DFT results

* Cd3Mg2S3Se2 (space group R3m, rhombohedral): HSE06 unit cell dimension a 4.169 Å, lattice constant c 51.26 Å, mass density 4.131 g/cc, average nearest-neighbor distance 2.537 Å
* TiP-type HfAs (space group P63/mmc), +3% biaxial strain in the (0001) plane: r²SCAN unit cell dimension a 3.901 Å, lattice constant c 12.33 Å, mass density 10.36 g/cc, average nearest-neighbor distance 2.701 Å, shortest bond length from As to its first coordination sphere 2.671 Å, longest center-to-vertex distance in the As coordination polyhedron 2.790 Å; vs expt.: unstrained HfAs (P63/mmc): a = 3.765, c = 12.672 Å (powder X-ray diffraction)
* PdCo4Sc5 (space group P4/mmm, tetragonal), -3% isotropic strain within the (001) plane: r²SCAN unit cell dimension a 3.000 Å, lattice constant c 16.64 Å, mass density 6.288 g/cc, average nearest-neighbor distance 2.671 Å, shortest bond length from Pd to its first coordination sphere 2.858 Å, longest center-to-vertex distance in the Pd coordination polyhedron 3.498 Å
* Mo2WSe4Te2 (space group P3m1, trigonal): HSE06+D3 unit cell dimension a 3.334 Å, lattice constant c 20.78 Å, mass density 7.860 g/cc, average nearest-neighbor distance 2.574 Å, shortest bond length from Te to its first coordination sphere 2.671 Å, longest center-to-vertex distance in the Te coordination polyhedron 2.671 Å
* Sn3O4 (space group Pbam, orthorhombic): r²SCAN unit cell dimension a 7.525 Å, b 9.402 Å, lattice constant c 3.243 Å, mass density 6.082 g/cc, average nearest-neighbor distance 2.106 Å
* Zr4AsSe5 (space group C2/m, monoclinic), +1.2% isotropic strain within the (001) plane: r²SCAN unit cell dimension a 16.78 Å, b 3.862 Å, lattice constant c 7.635 Å, mass density 5.731 g/cc, average nearest-neighbor distance 2.698 Å, shortest bond length from Zr to its first coordination sphere 2.661 Å
* Ga4Rh2Zr3 (space group P-6, hexagonal), at a pressure of 16 GPa: r²SCAN unit cell dimension a 6.752 Å, lattice constant c 3.579 Å, mass density 8.912 g/cc, average nearest-neighbor distance 2.577 Å, shortest bond length from Zr to its first coordination sphere 2.701 Å, longest center-to-vertex distance in the Zr coordination polyhedron 2.997 Å
* Mo2GaC MAX phase (space group P63/mmc), -1.6% uniaxial strain along [0001]: r²SCAN unit cell dimension a 3.085 Å, lattice constant c 12.87 Å, mass density 8.570 g/cc, average nearest-neighbor distance 2.271 Å, shortest bond length from Ga to its first coordination sphere 2.733 Å, longest center-to-vertex distance in the Ga coordination polyhedron 3.085 Å; vs expt.: unstrained Mo2GaC (MAX phase, P63/mmc): a = 3.01, c = 13.18 Å; unstrained Mo2GaC (P63/mmc): density 8.79 g/cm³ (theoretical density from lattice parameters)